How well do first-principles methods describe BaYCuTe3 (Cmcm)?

Volume: calculated: PBEsol 29.84 Å³/atom; r2SCAN 31.55 Å³/atom; PET-OMAD-S (machine-learned potential) 29.96 Å³/atom; vdW-DF3-opt1 30.22 Å³/atom; WC 30.01 Å³/atom; HSE06 31.48 Å³/atom; r2SCAN+rVV10 30.86 Å³/atom; HSEsol 30.27 Å³/atom; PBE 31.66 Å³/atom | expt.: 30.44 Å³/atom (diffraction)